First-principles data

| Crystal | Space group | Case | Method | Remark | Result | measured |
|---|---|---|---|---|---|---|
| Mg4ZrTaFe2Rh8 | I4/mmm | - | MS-B86bl | - | largest spin moment on one atom 3.400 μB | - |
| gamma-nickel orthosilicate | - | - | r2SCAN+rVV10 | - | largest spin moment on one atom 1.664 μB | Ni2SiO4 (Pnma): ordered moment = 2.03 μB (for Ni, 2 K, neutron powder diffraction) |
| Nb4Mn4Ru4Al3Ga | P-43m | - | HSE | - | largest spin moment on one atom 1.417 μB | - |
| KYFeCl6 | P312, no. 149 | - | HSE | - | largest spin moment on one atom 3.596 μB | - |
| ReCo3 | P63/mmc, no. 194 | - | LDA+SOC | - | largest spin moment on one atom 0.000 μB | - |
| C12H10CuN12 | P-1 | +1.5% biaxial strain in the (001) plane, other dimensions held | PBE0-1/3 | - | largest spin moment on one atom 0.786 μB | - |
| Cs2MoBr5I | I4mm, no. 107 | on the lattice of Rb2MoBr5I | HSE | - | largest spin moment on one atom 1.750 μB | - |
| CeBr3 | P63/m | - | GGA-PBEsol | - | largest spin moment on one atom 0.984 μB | - |
| Mn5Pt | Cmmm, no. 65 | +2.25% shear strain between [001] and [100] | HSE | doubtful: the result may have an error that comes from the set-up or the analysis | largest spin moment on one atom 3.983 μB | - |
| SrSc2FeO6 | R-3, no. 148 | - | r2SCAN+SOC | - | largest spin moment on one atom 1.861 μB; largest orbital moment on one atom, in size 0.004 μB | - |
| TlInMnSnI6 | R3, no. 146 | - | WC | - | largest spin moment on one atom 4.431 μB | - |
| ErPS4 | I41/amd | - | HSE | - | largest spin moment on one atom 2.995 μB | - |
| C10H2CuF12O4 | P-1 | at 1 GPa | optB86b-vdW+U+SOC | - | largest spin moment on one atom 0.654 μB; largest orbital moment on one atom, in size 0.036 μB | - |
| NbVF6 | I4/mmm, no. 139 | - | HSE | - | largest spin moment on one atom 2.618 μB | - |
| NiTa2F12 | P-1, no. 2 | - | PBEsol+SOC | - | largest spin moment on one atom 1.694 μB; largest orbital moment on one atom, in size 0.170 μB | - |
| MoRuIrO6 | P-3m1, no. 164 | at 4 GPa | GGA-PBEsol | doubtful: differences from other cells or methods may come from unequal k-meshes, smearings or other settings | largest spin moment on one atom 1.122 μB | - |
| UCuAs2 | P4/nmm, no. 129 | +1.5% biaxial strain in the (001) plane, other dimensions held | GGA-PBEsol | doubtful: differences from other cells or methods may come from unequal k-meshes, smearings or other settings | largest spin moment on one atom 1.905 μB | - |
| NdSb2O4Cl | P4/mmm, no. 123 | - | N12 | - | largest spin moment on one atom 2.887 μB | - |
| C14H10Cl4FeO2S7 | P-1, no. 2 | at 4 GPa | HSE06+D3(BJ) | - | largest spin moment on one atom 3.978 μB | - |
| LiNbO3-type TiMnO3 | - | -1.6% biaxial strain in the (0001) plane | LDA | - | largest spin moment on one atom 4.502 μB | unstrained TiMnO3 (R3c): ordered moment = 3.9 μB (for Mn, 2 K, neutron diffraction) |
| NpN | Fm-3m | - | GGA-PBEsol | doubtful | largest spin moment on one atom 2.377 μB | ordered moment = 1.4 μB (polycrystal, for Np) |
| Sc3CoPt2 | P4/mmm, no. 123 | at 4 GPa | LDA (VWN) | doubtful | largest spin moment on one atom 0.272 μB | - |
| Ba2SrRuS6 | I4/m | at 4.5 GPa | GGA-PBEsol | - | largest spin moment on one atom 0.000 μB | - |
| AuCuFe2O4 | P-6m2, no. 187 | - | HSE | - | largest spin moment on one atom 4.211 μB | - |